Computed values

B3LYP gives MgLa₂GeO₆ (P4/mmm, No. 123) a calculated smallest direct gap of 4.991 eV.
PBE gives InGaAl₂Se₆ (Cm, No. 8) (+2.4% (001) biaxial strain) a mean electron mass of 0.24 m_e.
PBE predicts that ScYAlN₃ (P3m1, No. 156) has a calculated smallest direct gap of 2.601 eV.
PBEsol predicts that TiRuCoNi (F-43m, No. 216) has an energy of formation of -0.2 eV/atom.
WC predicts that Na₂MgSn (P6₃/mmc, No. 194) (+2% strain along [0001], no Poisson relaxation) (remark: without LO-TO splitting) has a top optical phonon of 244 cm-1.
As measured, MnS (β, zinc blende, F-43m) at ambient pressure has an ordered moment of 5 μB (for Mn). PBE gives manganese sulfide (MnS) (F-43m, No. 216) (2 GPa) a density of states within about 0.2 eV of the Fermi level of 0.474 states/eV per atom, a mean Fermi velocity of 2.076 10⁵ m/s, a spin polarisation near the Fermi level of -35.15 %, a largest spin moment on one atom of 4.294 μB and an enthalpy relative to the NiAs type structure of 59.59 meV/atom.
PBEsol predicts that a two-dimensional crystal of NbSnS₄ has a density of states within about 0.2 eV of the Fermi level of 0.454 states/eV per atom.
PBEsol gives AlBNAs (Pmm2, No. 25) a bulk modulus of 141 GPa.
Measurements on In5Bi3 (I4/mcm) find a band gap of 0 eV (a metal, no gap). PBE+D3(BJ) gives In₅Bi₃ (R3m, No. 160) a calculated band gap of 0.0 eV.
When unstrained MgSiO3 (enstatite, Pbca) is measured, the band gap is 8.8 eV (300 K, normal-incidence specular reflectance). LDA predicts that MgSiO3 (Pbcn) (-2.4% biaxial strain in the (001) plane) has a calculated band gap of 5.0 eV.
PBEsol gives Sc₃GaAs₄ (P3m1, No. 156) a shear modulus (Hill average) of 8.47 GPa, a Young's modulus (Hill average) of 24.29 GPa, an elastic constant C11 of 84.44 GPa, an elastic constant C12 of 81.50 GPa, an elastic constant C13 of 30.44 GPa and an elastic constant C33 of 103.7 GPa.
PBE gives double perovskite Ba₂FeWO₆ (Fm-3m, No. 225) (+1% (001) biaxial strain) a net moment of 0.4 μB/atom.
PBEsol predicts that Ti4NiP (P4/mcc) (-0.75% biaxial strain in the (100) plane) has a volume of 14 Å³/atom.
PBE gives BiNbSe4 (Cm) a mean distance from the Nb site to its 6 nearest neighbours of 2.629 Å.
PBE predicts that VCoSi (F-43m, No. 216) (remark: doubtful) has a mean electronic relative permittivity of 28.26.
LDA predicts that rutile tin dioxide (under uniaxial strain of -1.5% in the [001] direction) has a lowest optical phonon at the zone centre (negative if imaginary) of 51.06 cm⁻¹.
rev-vdW-DF2 predicts that PbSnBr₄ (C2/m, No. 12) has a mean distance from the Br site to its 3 nearest neighbours of 3.036 Å.
WC predicts that PbSbS2Br (C2/m) (-1% uniaxial strain along [100]) has a volume of 28 Å³/atom.
SevenNet-0+D3(BJ) (machine-learned potential) gives ordered W₀.₇₅Mo₀.₂₅S₂ (P-6m2, No. 187) (3 GPa) a volume of 17 Å³/atom.
PBEsol gives MnFe₂Pd₄Ni₅ (P4mm, No. 99) (-2.4% (110) biaxial strain) a lattice constant a of 3.709 Å, a lattice constant c of 10.43 Å, a density of 10.26 g/cm³, a mean distance to the nearest neighbour of 2.492 Å, a shortest distance from Fe to its first shell of neighbours of 2.399 Å and a longest distance from Fe to its first shell of neighbours of 2.683 Å.
PET-OMat-S (machine-learned potential) gives OsPt₂ (Immm, No. 71) a shear modulus (Hill average) of 120.2 GPa, a Young's modulus (Hill average) of 315.8 GPa, a Poisson's ratio (Hill average) of 0.314, a longitudinal speed of sound in a polycrystal of 4.566 km/s, a transverse speed of sound in a polycrystal of 2.377 km/s and an elastic Debye temperature of 320.3 K.
vdW-DF-cx predicts that Hf3CN2 (Cmcm) (remark: doubtful: it includes the strain energy of another functional's geometry) has an energy of formation of -1.7 eV/atom.
PBEsol gives TiPt7Si5Ge3 (Pm) an energy of formation of -0.6 eV/atom.
LDA gives SnZrO₃ (Pm-3m, No. 221) a mean electron mass of 0.24 m_e.